DFT results

* monoclinic ordered Sc0.8In0.2N [C2/m, no. 12], (100) surface plane, film thickness 9.2 Å: PET-MAD-S 1.6 (machine-learned potential) surface energy σ 3.50 J/m^2
* quartz (silica) [P3221, no. 154], (0001) surface plane, film thickness 9.2 Å: DFT (LDA) ionization potential (IP) 8.65 eV; vs experiment: SiO2 (amorphous): ionisation energy 9.4 eV
* TiNbO4 [Cmmm]: DFT (PBE) DOS near E_F (about ±0.2 eV) 0.605 states/eV per atom
* tetragonal CoGa2 [P4/mmm, no. 123], (001) surface plane, film thickness 22.8 Å: PET-OMat-S (machine-learned potential) surface energy σ 0.98 J/m^2
* rhombohedral InGa4P2As3 [R3m, no. 160], Ge atom occupying an In lattice site, substitution level 1/4: PET-OMat-S+D3(BJ) (machine-learned potential) substitution energy 0.26 eV
* rhombohedral Li2ZrWO6 [R3, no. 146], Mo atom occupying a W lattice site, substitution level 1/4: DFT (PBE) theoretical widest gap in the density of states around E_F 2.815 eV, theoretical HOMO-LUMO energy gap ΔE_HL 2.815 eV
* AlGaS3 [R3c]: PBE+D3(BJ) heat of formation -0.91 eV atom⁻¹
* rhombohedral ReRu [R-3m, no. 166], (11-20) surface plane, film thickness 5.4 Å: DFT (PBEsol) surface energy σ 3.29 J/m^2
* rhombohedral Y2TeO6 [R-3, no. 148], neutral H in an interstitial position, 36-atom cell, μ_i = μ_i(pure element): DFT (PBE) (remark: doubtful: it includes the strain energy of another functional's geometry) energy of formation 0.62 eV
* Sn2GeSi, (010) film, about 8 Å thick (on the ordered crystal's own axes), with C for the outermost Ge: DFT (LDA) (remark: doubtful) DOS near E_F (about ±0.2 eV) 0.354 states/eV per atom
* monoclinic GaSi5N8 [Pm, no. 6], short dopant–dopant distance: DFT (PBE) lattice parameter along the a axis 7.757 Å, unit-cell parameter b 5.913 Å, lattice parameter c 7.817 Å, d_min(Ga–Ga) 2.957 Å
* trigonal platinum disulfide [P-3m1, no. 164], P atom occupying a S lattice site, 1-in-18 doping, with -0.8% equibiaxial strain parallel to (0001): PBE+D3(BJ) substitution energy 0.31 eV
* monoclinic W4S3O5 [Cm, no. 8], two-dimensional structure, 1L: PBE+D3(BJ) ⟨d_NN⟩ 2.126 Å, distance between the outermost atomic planes 3.402 Å, lattice parameter along the a axis 5.891 Å, unit-cell parameter b 10.12 Å
* monoclinic mercury(I) sulfate [P2/c, no. 13]: r2SCAN+D3(BJ) heat of formation -1.10 eV atom⁻¹; vs experiment: formation enthalpy -740 kJ/mol (298.15 K, CODATA evaluation of measurements)
* rhombohedral InAlS3 [R3c, no. 161], Sb atom occupying a S lattice site, substitution level 1/18: PBE+D3(BJ) (remark: doubtful: it includes the strain energy of another functional's geometry) substitution energy 2.95 eV
* LaSbTe [P4/nmm], neutral Te vacancy, 24-atom cell: DFT (PBEsol) mean outward displacement of first-shell atoms from the defect site 0.109 Å, maximum host-atom displacement Δr_max 0.140 Å
* hexagonal ordered InSe0.5S0.5 [P63mc, no. 186], two-dimensional structure, 2L: PBE+D3 (remark: doubtful) CBM depth below vacuum 4.89 eV
* hexagonal TiMoN2 [P-6m2, no. 187], (11-20) surface plane, film thickness 5.7 Å: DFT (PBEsol) WF 4.04 eV
* orthorhombic TiNbSi2 [Immm, no. 71]: SevenNet-l3i5 (machine-learned potential) V/N 15.5 Å³/atom
* trigonal InGa3TeSeS2 [P3m1, no. 156]: LDA+SOC (remark: doubtful: it includes the strain energy of another functional's geometry) mixing enthalpy with respect to P3m1 In4TeSeS2 and P3m1 Ga4TeSeS2 4.733 meV per atom
* Ge3Si [P3m1], (11-20) surface, 5.9 Å film, hydrogen-capped: MS2 ionization potential (IP) 5.28 eV
* triclinic In5AlSb6 [P1, no. 1], Si atom occupying an In lattice site (site 1 of 5), substitution level 1/10: DFT (PBE) substitution energy 1.15 eV
* tetragonal CuBiOTe [P4/nmm, no. 129], (100) surface plane, film thickness 10.0 Å: PBE+rVV10L (remark: doubtful) DOS near E_F (about ±0.2 eV) 0.092 states/eV per atom
* Ge3SiO8 [Cmmm], In substituting for Ge (site 2 of 2), 1 in 6: r2SCANh (remark: doubtful) total spin magnetic moment of the cell 0.000 μB, largest single-site spin moment (m_max) 0.000 μB
* Mg2ZnS3 [P-3m1], Au substituting for Zn, 1 in 4: DFT (PBEsol) lattice parameter along the a axis 3.646 Å, lattice parameter c 8.900 Å, mean dopant-site bond length (CN = 6) 2.607 Å, change in average atomic volume 1.885 %
* delta′-dititanium nitride: DFT (PBEsol) lattice parameter along the a axis 4.106 Å, lattice parameter c 8.775 Å, crystallographic density D_x 4.926 g/cc, ⟨d_NN⟩ 2.030 Å, separation of the closest pair of atoms 2.030 Å; vs experiment: a = 4.144, c = 8.787 Å (δ'); Ti2N (P42/mnm): density 4.913 g/cm³ (X-ray density)
* monoclinic ordered Cd0.5Zn0.5Cl2 [C2/m, no. 12]: PBEsol+D3(BJ) bulk modulus B 33 GPa
* tetragonal In2GaSn3 [I-4m2, no. 119]: PET-OMAD-S (machine-learned potential) maximum zone-centre vibrational frequency of the computational cell 152.0 cm^-1
* tetragonal LaC2 [I4/mmm]: DFT (LDA) DOS near E_F (about ±0.2 eV) 0.341 states/eV per atom, Fermi velocity averaged over the Fermi surface 7.260 10⁵ m/s
* rhombohedral NaAgTaSbO6 [R3, no. 146]: DFT (PBEsol) theoretical band gap E_g 1.69 eV
* SnSi3 [R3m], Sb substituting for Si (next to 3 Si and 1 Sn), 1 in 21: MACE-MPA-0 (machine-learned potential) substitution energy 0.21 eV
* cubic RuNiAl2 [Fm-3m, no. 225]: DFT (r2SCAN) DOS near E_F (about ±0.4 eV) 0.337 states/eV per atom